Formula & Symmetry & System & Functional & Remark & Result & experiment \\
\hline
calcite-type AlBO$_3$ & - & point defect Hg$_{\mathrm{Al}}$, site fraction 1/8 & DFT-r2SCAN & - & calculated largest energy gap near the Fermi level 4.612 eV; calculated ε(lowest unoccupied) − ε(highest occupied) 0.000 eV & - \\
cubic KO$_3$Ta & - & point defect N$_{\mathrm{O}}$, 8.33% N substitution & DFT-PBEsol & - & calculated largest energy gap near the Fermi level 1.416 eV; calculated ε(lowest unoccupied) − ε(highest occupied) 0.000 eV & undoped KO3Ta (Pm-3m): band gap 3.5 eV (powder, diffuse reflectance) \\
LuO$_3$Y & R3c & - & DFT-PBE & - & bulk elastic modulus 146 GPa & - \\
GeO$_4$Sn & I4$_1$md & - & DFT-PBE & - & calculated largest energy gap near the Fermi level 0.756 eV; calculated ε(lowest unoccupied) − ε(highest occupied) 0.756 eV & - \\
Ta$_7$W & Im-3m & - & DFT-PBE & - & a 6.599 Å & - \\
BGa$_2$InP$_4$ & Pmm2 & - & DFT (LDA) & - & calculated largest energy gap near the Fermi level 0.260 eV; calculated ε(lowest unoccupied) − ε(highest occupied) 0.260 eV & - \\
As$_4$Br$_4$NbTaV$_2$ & - & freestanding sheet & DFT-HSE06 & - & magnetization M 0.3 μ_B/atom & - \\
CoAgCu2 & P4/mmm & - & EAM (force field) & without LO-TO splitting & highest Γ-point phonon frequency 255 cm⁻¹ & - \\
6R-TaS2 & R3m & neutral H interstitial, 24-atom cell & rVV10 & - & D(E) averaged from about 0.4 eV below to about 0.4 eV above E$_F$ 0.444 states/eV per atom & - \\
MoS$_4$Ti & P-6m2 & neutral point defect Vac$_{\mathrm{S}}$ (next to 3 Mo), 24-atom cell, chemical potentials of the pure elements & PET-OMat-S (machine-learned potential) & doubtful: it includes the strain energy of another functional's geometry & formation enthalpy 3.0 eV & - \\
AlAs$_3$GaIn & P3m1 & (11-20) slab, 6.2-Å-thick slab & DFT-r2SCAN & - & electron affinity χ 4.7 eV & - \\
C$_2$TaTi & R-3m & (11-20) slab, 4.7-Å-thick slab & PET-OMat-S (machine-learned potential) & - & surface formation energy 3.4 J m⁻² & - \\
AlInN$_4$Sc$_2$ & Pmm2 & - & r²SCAN+rVV10 & doubtful: it includes the strain energy of another functional's geometry & ΔH$_f$ -1.4 eV/atom & - \\
BiNaSSe & Pmn2$_1$ & (100) slab, 4.2-Å-thick slab & PBE0@PBE & - & calculated bandgap 2.7 eV & - \\
Ag$_9$AuIn$_2$ & P4/mmm & neutral point defect In$_{\mathrm{Ag}}$ (site 2 of 4), supercell size: 24 atoms & DFT-r2SCAN & doubtful & D(E) averaged from about 0.4 eV below to about 0.4 eV above E$_F$ 0.277 states/eV per atom & - \\
CGe$_3$Si$_4$ & P-43m & - & MACE-MPA-0 (machine-learned potential) & - & ΔH$_f$ 0.2 eV/atom & - \\
NiSb$_2$ & Pnnm & (100) slab, 7.8-Å-thick slab & DFT-PBE & - & WF 4.4 eV & - \\
COY$_2$ & R-3m & - & DFT-r2SCAN & - & ΔH$_f$ -2.0 eV/atom & - \\
FeNi & P-6m2 & (11-20) slab, 4.9-Å-thick slab & DFT-PBEsol & - & D(E) averaged from about 0.2 eV below to about 0.2 eV above E$_F$ 1.065 states/eV per atom; spin polarization around the Fermi energy -59.65 %; largest local spin magnetic moment μ$_{spin}$ 2.932 μB & - \\
AlGa$_2$N$_6$Sc$_3$ & P3m1 & point defect Hg$_{\mathrm{Ga}}$ (site 1 of 2), site fraction 1/6 & HSEsol & doubtful: the k-mesh, or the interpolation on it, may be too coarse & calculated largest energy gap near the Fermi level 2.796 eV; net spin magnetic moment per cell 0.000 μB; largest local spin magnetic moment μ$_{spin}$ 0.000 μB & - \\
MnSiY & P4/nmm & (100) slab, 9.7-Å-thick slab & DFT-PBEsol & - & WF 3.5 eV & - \\
C$_2$NbSi & P6$_3$mc & neutral point defect Vac$_{\mathrm{C}}$ (next to 3 Nb and 1 Si), supercell size: 32 atoms & DFT-PBE & - & D(E) averaged from about 0.4 eV below to about 0.4 eV above E$_F$ 0.393 states/eV per atom & - \\
AlGa & Pm & - & DFT-PBE & doubtful: it includes the strain energy of another functional's geometry & ΔH$_f$ 0.0 eV/atom & - \\
NaPb & P4/mmm & (110) slab, 11.9-Å-thick slab & DFT-PBEsol & - & D(E) averaged from about 0.2 eV below to about 0.2 eV above E$_F$ 0.422 states/eV per atom & - \\
Cr$_3$N$_6$Nb$_2$Ta & P31m & - & PET-OMat-S (machine-learned potential) & - & bulk elastic modulus 196 GPa & - \\
Cd$_2$S$_3$Se$_3$Zn$_4$ & Cm & - & DFT-PBE & - & V/N 24 Å³ per atom & - \\
InGaAsSb & R3m & - & DFT (LDA) & - & a 4.262 Å; lattice constant c 21.07 Å; crystallographic density D$_x$ 5.729 g cm⁻³; average nearest-neighbor distance 2.580 Å; shortest interatomic distance d$_{min}$ 2.556 Å & - \\
Al$_2$AsP & P3m1 & (11-20) slab, 9.8-Å-thick slab & PBE+D4 & - & ionization potential 5.6 eV & - \\
BiSb3Se3Te3 & P1 & neutral Te vacancy (next to 1 Bi and 2 Sb), 30-atom cell, from the pure elements & DFT-PBE & - & formation enthalpy 1.2 eV & - \\
Sn4GeC3 & P-43m & B substituting for Ge, 1 in 4 & DFT-PBE & - & a 5.311 Å; mean distance between the dopant and its 4 nearest neighbours 2.219 Å; per-atom volume change ΔV/V$_0$ -3.388 % & - \\
Cd$_4$Hg$_2$S$_3$Se$_3$ & P3m1 & point defect Ga$_{\mathrm{Hg}}$ (next to 4 S), 25% Ga substitution & DFT-PBEsol & - & calculated ε(lowest unoccupied) − ε(highest occupied) 0.000 eV & - \\
GaAl7 & R-3m & (11-20) surface, 5.5 Å film & DFT (LDA) & - & average nearest-neighbor distance 2.751 Å; distance between the top and bottom atomic planes of the slab 4.257 Å; shortest interatomic distance d$_{min}$ 2.748 Å & - \\